1. Au, (110)-cut slab, about 9 Å thick, with Ag for the outermost Au: rSCAN density of states N(E) averaged over approximately EF ± 0.2 eV 0.309 states/eV per atom
2. FeMoSi₂ (P2₁): MACE-MPA-0 (machine-learned potential) cell volume per atom 13.0 Å^3/atom
3. ordered Ba₀.₅Sr₀.₅F₂ (R3̄m): DFT (PBEsol) (remark: doubtful) orientationally averaged effective hole mass (harmonic average) 3.986 m_e
4. Cu₃In₂AlO₆ (C2/m), neutral Va_O center (next to 1 Al and 1 Cu), 36-atom cell: DFT (PBEsol) calculated maximum gap around the Fermi energy 1.306 eV, calculated electronic gap between occupied and empty levels 1.306 eV
5. CdI2-type PtSe₂, 2D form, 2 layers: DFT (PBEsol) conduction band minimum below the vacuum level 4.56 eV
6. cubic K2SnCl6 (Fm-3m): HSE06@PBE calculated band gap Eg 3.74 eV
7. orthorhombic PdS₂: rev-vdW-DF2 unit-cell edge length a 5.524 Å, unit-cell parameter b 5.601 Å, c lattice constant 7.404 Å, density 4.944 g/cc, mean nearest-neighbour distance 2.189 Å, average interlayer distance d 3.702 Å [observed: a = 5.46, b = 5.541, c = 7.531 Å (diffraction, on the paper's own axes), density = 4.75 g/cm³]
8. In₂AlGaS₆ (R3), neutral Liᵢ center, 30-atom cell, from the pure elements: DFT (PBEsol) (remark: doubtful) energy of formation -0.91 eV